CaSnWO6 (P312) by DD-RSH-CAM => calculated smallest direct gap 5.662 eV
α-PbO2-type GeO2 (Pbcn) by DFT-HSE06 => calculated smallest direct gap 3.985 eV; vs expt.: GeO2 (rutile, P42/mnm): band gap = 4.68 eV
AlN (R3m) by DFT-HSE06 => calculated smallest direct gap 5.596 eV; vs expt.: AlN (F-43m): smallest direct gap = 5.93 eV (film, spectroscopic ellipsometry)
beta-Si3N4 (P63/m) by DFT-HSE06 => calculated smallest direct gap 6.043 eV; vs expt.: Si3N4 (cubic spinel, Fd-3m): band gap = 4.8 eV (powder, soft X-ray absorption and emission spectroscopy)
CdS3TeZn3 (P3m1), -0.75% uniaxial strain along [1-100] by DD-r2SCANH => calculated smallest direct gap 1.515 eV
Al3Ga3InP7 (R3m), on the lattice of InGa3Al3As7 by DFT-PBEsol => calculated smallest direct gap 0.674 eV
K4H2ClBr (P2/m), at 4 GPa by DFT (LDA) => calculated smallest direct gap 3.868 eV
BrClPb3S2 (Cm) by DD-RSH-CAM+SOC => calculated smallest direct gap 1.720 eV
NaK2P (Fm-3m) by DFT-HSE06 => calculated smallest direct gap 0.966 eV
AgCsO2Pd (C2/m), on the lattice of CsKPdO2 by HISS => calculated smallest direct gap 1.217 eV
AlN3Sc2 (P-3m1) by DFT (LDA) => calculated smallest direct gap 1.737 eV
InN4ScY2 (Cmmm), -2% uniaxial strain along [010] by RS-DDH => calculated smallest direct gap 1.546 eV
C4HfSi3 (Amm2), on the lattice of TiSi3C4 by MVS => calculated smallest direct gap 2.088 eV
AsGeRb (P3m1), on the lattice of KGeAs by DFT-HSE06 => calculated smallest direct gap 0.569 eV
FrRb2Ag3P2 (R-3m) by LAK => calculated smallest direct gap 1.773 eV
CdPb3S2Se2 (R3m) by MS2 => calculated smallest direct gap 0.684 eV
ilmenite-type LiAsO3 (R-3) by DFT-PBEsol => calculated smallest direct gap 3.856 eV
AgFeO2 (I-42d) by HISS => calculated smallest direct gap 3.170 eV, largest spin moment on one atom 3.973 μB; vs expt.: AgFeO2 (3-layer polytype, R-3m): optical gap = 1.82 eV (powder, diffuse reflectance)
CsKLi4Rb2Te4 (I4mm) by DFT-HSE06 => calculated smallest direct gap 3.122 eV
AlBN2 (P-4m2), at 2 GPa by DD-RSH-CAM => calculated smallest direct gap 5.310 eV
Ga2HgSeTe3 (P1) by B1WC => calculated smallest direct gap 1.472 eV
Cd3Se4Zn (Amm2), +3.6% shear strain between [010] and [100] by r2SCANh => calculated smallest direct gap 1.624 eV, energy relative to the unstrained cell 1.156 meV/atom, shear stress 0.380 GPa
Ca5Se4Te (Immm) by DD-r2SCANH => calculated smallest direct gap 3.416 eV
YKSe2 (P-3m1), on the lattice of YAgSe2 by DFT (LDA) => calculated smallest direct gap 1.974 eV